DFT results

SrGa3Si (I4mm), on the lattice of SrAl3Si / HSE06 (remark: doubtful) / density of electronic states g(E) within roughly 0.2 eV on either side of the Fermi level 0.241 states/eV per atom
Sc3C2 (R-3m), on the lattice of Sc3N2 / SCAN / density of electronic states g(E) within roughly 0.2 eV on either side of the Fermi level 0.429 states/eV per atom
Ca3GaO (Pm-3m) / WC / density of electronic states g(E) within roughly 0.2 eV on either side of the Fermi level 0.750 states/eV per atom
L12 Rh<sub>3</sub>V, -2.4% uniaxial strain parallel to [001] / SCAN / density of electronic states g(E) within roughly 0.2 eV on either side of the Fermi level 0.522 states/eV per atom / mean Fermi velocity ⟨v<sub>F</sub>⟩ 5.241 10⁵ m/s / strain energy E<sub>s</sub> 8.059 meV/atom / uniaxial stress σ (positive in tension) -9.074 GPa
RaRbF<sub>6</sub> (Pm-3, No. 200), -1% uniaxial strain parallel to [001] / r2SCAN / density of electronic states g(E) within roughly 0.2 eV on either side of the Fermi level 1.342 states/eV per atom / strain energy E<sub>s</sub> 0.102 meV/atom / uniaxial stress σ (positive in tension) -0.239 GPa
GaIrLaN (P4/nmm, No. 129) / BEEF-vdW / density of electronic states g(E) within roughly 0.2 eV on either side of the Fermi level 0.406 states/eV per atom
Ba3InO (Pm-3m), +3% biaxial strain in the (001) plane, other dimensions held / TM / density of electronic states g(E) within roughly 0.2 eV on either side of the Fermi level 1.014 states/eV per atom / mean in-plane stress σ<sub>∥</sub> (positive = tensile) 1.964 GPa
PtPd2 (Cmcm), -1.5% uniaxial strain along [001] / LDA (VWN) / density of electronic states g(E) within roughly 0.2 eV on either side of the Fermi level 1.942 states/eV per atom
Zn<sub>4</sub>MoZr (F-43m, No. 216), (111) in-plane biaxial strain of +1% / HSEsol / density of electronic states g(E) within roughly 0.2 eV on either side of the Fermi level 0.319 states/eV per atom / strain energy E<sub>s</sub> 2.750 meV/atom / mean in-plane stress σ<sub>∥</sub> (positive = tensile) 2.910 GPa
1T-vanadium(IV) sulfide, +2.4% uniaxial strain parallel to [11-20] / rVV10 / density of electronic states g(E) within roughly 0.2 eV on either side of the Fermi level 0.521 states/eV per atom / mean Fermi velocity ⟨v<sub>F</sub>⟩ 2.767 10⁵ m/s / DOS spin polarization near E<sub>F</sub> 6.04 % / maximum site-projected spin moment 0.697 Bohr magnetons / strain energy E<sub>s</sub> 3.584 meV/atom / uniaxial stress σ (positive in tension) 2.749 GPa
kagome iron monogermanide, (10-10) in-plane biaxial strain of +1.5% / HISS / density of electronic states g(E) within roughly 0.2 eV on either side of the Fermi level 0.256 states/eV per atom / DOS spin polarization near E<sub>F</sub> 11.37 % / maximum site-projected spin moment 2.984 Bohr magnetons / strain energy E<sub>s</sub> 4.657 meV/atom / mean in-plane stress σ<sub>∥</sub> (positive = tensile) 3.167 GPa; vs experiment: unstrained FeGe (P6/mmm): ordered moment 1.7 μB (for Fe, roughly)
IrPt2 (Immm) / r2SCAN-L / density of electronic states g(E) within roughly 0.2 eV on either side of the Fermi level 1.749 states/eV per atom / mean Fermi velocity ⟨v<sub>F</sub>⟩ 3.468 10⁵ m/s
Cu<sub>6</sub>Ge<sub>2</sub>S (P-62m, No. 189) / HSE06 / density of electronic states g(E) within roughly 0.2 eV on either side of the Fermi level 0.202 states/eV per atom
ZrV4W (F-43m), at 3 GPa / HISS / density of electronic states g(E) within roughly 0.2 eV on either side of the Fermi level 0.933 states/eV per atom
vanadium(IV) selenide (P6<sub>3</sub>mc, No. 186), at the lattice parameters of VS<sub>2</sub> / r2SCAN+D3(BJ) / density of electronic states g(E) within roughly 0.2 eV on either side of the Fermi level 0.720 states/eV per atom
W<sub>4</sub>TiTa<sub>3</sub> (Cmmm, No. 65) / r2SCAN+D3(BJ)-ATM / density of electronic states g(E) within roughly 0.2 eV on either side of the Fermi level 0.985 states/eV per atom
NbPtNi4 (F-43m) / r2SCAN-L / density of electronic states g(E) within roughly 0.2 eV on either side of the Fermi level 0.782 states/eV per atom
BiZn<sub>2</sub>S (R-3m, No. 166) / HSE06 / density of electronic states g(E) within roughly 0.2 eV on either side of the Fermi level 0.209 states/eV per atom / mean Fermi velocity ⟨v<sub>F</sub>⟩ 9.996 10⁵ m/s
SnCuSb (P3m1, No. 156) / HSE06 (remark: doubtful: it relaxed to a cell whose proportions differ from the given one's by over 8%) / density of electronic states g(E) within roughly 0.2 eV on either side of the Fermi level 0.258 states/eV per atom / mean Fermi velocity ⟨v<sub>F</sub>⟩ 10.26 10⁵ m/s
AlNiMoNb (F-43m, No. 216) / PBEsol / density of electronic states g(E) within roughly 0.2 eV on either side of the Fermi level 0.621 states/eV per atom / mean Fermi velocity ⟨v<sub>F</sub>⟩ 2.449 10⁵ m/s / shear modulus (VRH average) 62.48 GPa / VRH Young's modulus 169.1 GPa / C<sub>11</sub> 267.4 GPa / C<sub>12</sub> 153.4 GPa
corundum-type vanadium trioxide / LDA / density of electronic states g(E) within roughly 0.2 eV on either side of the Fermi level 0.715 states/eV per atom / DOS spin polarization near E<sub>F</sub> 56.29 % / maximum site-projected spin moment 1.288 Bohr magnetons; vs experiment: ordered moment 1.2 μB (for V)
germanium(IV) selenide (P6<sub>3</sub>mc, No. 186), (0001) in-plane biaxial strain of -4.5% / r2SCAN / density of electronic states g(E) within roughly 0.2 eV on either side of the Fermi level 0.225 states/eV per atom
ZnNiPtAg (I-4m2, No. 119), at the lattice parameters of MgPtNiZn / PBEsol / density of electronic states g(E) within roughly 0.2 eV on either side of the Fermi level 0.526 states/eV per atom / mean Fermi velocity ⟨v<sub>F</sub>⟩ 5.241 10⁵ m/s / maximum site-projected spin moment 0.000 Bohr magnetons / orientationally averaged unscreened plasma frequency 6.070 eV / ħω_p,ab 5.739 eV / ħω_p,c 6.684 eV
Al<sub>2</sub>CsKSi<sub>2</sub> (P4mm, No. 99) / AM05 / density of electronic states g(E) within roughly 0.2 eV on either side of the Fermi level 0.121 states/eV per atom
yttrium hypocarbide electride (R-3m, No. 166) / optB88-vdW / density of electronic states g(E) within roughly 0.2 eV on either side of the Fermi level 0.915 states/eV per atom / mean Fermi velocity ⟨v<sub>F</sub>⟩ 2.178 10⁵ m/s
BaCoNiP2 (I-4m2) / LDA / density of electronic states g(E) within roughly 0.2 eV on either side of the Fermi level 0.892 states/eV per atom / maximum site-projected spin moment 0.000 Bohr magnetons
NiAuPb2 (P-3m1), -1.2% biaxial strain in the (10-10) plane / r2SCAN / density of electronic states g(E) within roughly 0.2 eV on either side of the Fermi level 0.539 states/eV per atom / mean Fermi velocity ⟨v<sub>F</sub>⟩ 7.205 10⁵ m/s / strain energy E<sub>s</sub> 2.515 meV/atom / mean in-plane stress σ<sub>∥</sub> (positive = tensile) -1.485 GPa
fluorite-type iron disilicide, (001) in-plane biaxial strain of +1.2% / WC / density of electronic states g(E) within roughly 0.2 eV on either side of the Fermi level 0.876 states/eV per atom / mean Fermi velocity ⟨v<sub>F</sub>⟩ 4.036 10⁵ m/s / strain energy E<sub>s</sub> 1.020 meV/atom / mean in-plane stress σ<sub>∥</sub> (positive = tensile) 1.406 GPa
NaCl-type zinc(II) sulfide / TM / density of electronic states g(E) within roughly 0.2 eV on either side of the Fermi level 0.160 states/eV per atom / mean Fermi velocity ⟨v<sub>F</sub>⟩ 3.019 10⁵ m/s
AuNb<sub>2</sub>C (R-3m, No. 166) / r2SCAN / density of electronic states g(E) within roughly 0.2 eV on either side of the Fermi level 0.500 states/eV per atom / mean Fermi velocity ⟨v<sub>F</sub>⟩ 4.877 10⁵ m/s / orientationally averaged unscreened plasma frequency 4.919 eV / ħω_p,ab 5.258 eV / ħω_p,c 4.159 eV / direction-averaged ρλ 11.18 10⁻¹⁶ Ω m²
AlAgLaSr (F-43m, No. 216) / PBEsol / density of electronic states g(E) within roughly 0.2 eV on either side of the Fermi level 0.738 states/eV per atom / mean Fermi velocity ⟨v<sub>F</sub>⟩ 4.007 10⁵ m/s / shear modulus (VRH average) 20.12 GPa / VRH Young's modulus 52.49 GPa / C<sub>11</sub> 59.13 GPa / C<sub>12</sub> 37.53 GPa
W<sub>5</sub>AlTa<sub>4</sub> (P4/mmm, No. 123), (001) in-plane biaxial strain of +1% / OFR2 / density of electronic states g(E) within roughly 0.2 eV on either side of the Fermi level 0.682 states/eV per atom / strain energy E<sub>s</sub> 3.415 meV/atom / mean in-plane stress σ<sub>∥</sub> (positive = tensile) 4.050 GPa